[r²SCAN+U shifted to the HSE06 gap] Mo5O12F3 (P1): principal refractive index at 589 nm (axis inclined 30° to c) = 1.51, n (λ = 589 nm, E at 34° to a) = 1.87, refractive index at 589 nm for light polarized at 48° to b = 2.46
[r²SCAN] Ti2TaRh3 (P4/mmm): real part of the dielectric function at 633 nm = 2.3, ε″(633 nm) = 24
[r²SCAN] Tb2InGe2 (P4/mbm): V/N = 22.8 Å³/atom; vs experiment: volume = 22.50 Å³/atom (120 K, diffraction)
[r²SCAN] LaYAgGa (F-43m): N_5d(E_F) of La in states/(eV·La atom) = 1.05, N_4f(E_F) of La in states/(eV·La atom) = 0.066, N_4d(E_F) of Y in states/(eV·Y atom) = 1.04, N_4d(E_F) of Ag in states/(eV·Ag atom) = 0.092, N_4s(E_F) of Ga in states/(eV·Ga atom) = 0.021, N_4p(E_F) of Ga in states/(eV·Ga atom) = 0.14
[r²SCAN shifted to the HSE06 gap] CaAc2ZrO6 (P21/c): refractive index in the long-wavelength limit = 1.98, ion-clamped dielectric constant = 3.94, n at 589 nm = 2.02, long-wavelength Δn = 0.028, optical anisotropy Δn (589 nm) = 0.030, reciprocal dispersive power = 45
[r²SCAN] LaMgTl (P-62m): V/N = 28.6 Å³/atom; vs experiment: volume = 28.07 Å³/atom (diffraction)
[r²SCAN shifted to the HSE06 gap + spin-orbit coupling] FrTl2F7 (Cmmm): refractive index in the long-wavelength limit = 1.65, ion-clamped dielectric constant = 2.71, n at 589 nm = 1.67, long-wavelength Δn = 0.022, optical anisotropy Δn (589 nm) = 0.025, reciprocal dispersive power = 32
[r²SCAN] Pd12CuAg3 (P4/mmm): shortest Pd–Cu bond length = 2.69 Å, Pd–Pd nearest-neighbor distance = 2.69 Å, shortest Pd–Ag bond length = 2.78 Å
[r²SCAN] BaMgAgZn2 (Imm2): 44 component of the elastic stiffness tensor in Voigt notation = 21.1 GPa, 55 component of the elastic stiffness tensor in Voigt notation = 20.8 GPa, 66 component of the elastic stiffness tensor in Voigt notation = 10.7 GPa
[r²SCAN] Y2GaS (Cmcm): S quadrupolar coupling constant C_Q (absolute value) = 5.09 MHz, highest S NQR frequency = 2.56 MHz
[r²SCAN+rVV10] NaSr2YSe4 (P2/m): average electron effective mass = 0.45 mₑ
[GW (G0W0 from r²SCAN)] Mg4Se3S (Pmn21): calculated direct band gap = 4.85 eV, VBM quasiparticle weight Z = 0.79, quasi-particle pole strength at the conduction band bottom = 0.83, calculated E_gap with SO coupling = 4.76 eV, calculated minimum vertical band gap in the presence of SOC = 4.76 eV
[r²SCAN] Cu2InAlSe2S2 (P1): EFG V_zz (In) = -1.71 ×10²¹ V/m², asymmetry parameter η of the In EFG tensor = 0.10, In quadrupolar coupling constant C_Q (absolute value) = 31.8 MHz, highest In NQR frequency = 5.30 MHz, EFG V_zz (Al) = 0.46 ×10²¹ V/m², asymmetry parameter η of the Al EFG tensor = 0.70
[r²SCAN + spin-orbit coupling] Föppl-structure Li2O2: valence-band spin splitting Δ_v = 0.00 meV, spin-splitting parameter α of the valence band = 0.00 eV Å, energy separation of the spin-split conduction bands = 0.00 meV, conduction band spin splitting parameter α_c = 0.00 eV Å
[r²SCAN+rVV10] HgCdRe2O8 (C2/m): V/N = 18.2 Å³/atom
[r²SCAN] Ac2(CN2)Se2 (C2/m): N quadrupolar coupling constant C_Q (absolute value) = 0.627 MHz, highest N NQR frequency = 0.513 MHz, EFG V_zz (Se) = 0.63 ×10²¹ V/m², asymmetry parameter η of the Se EFG tensor = 0.03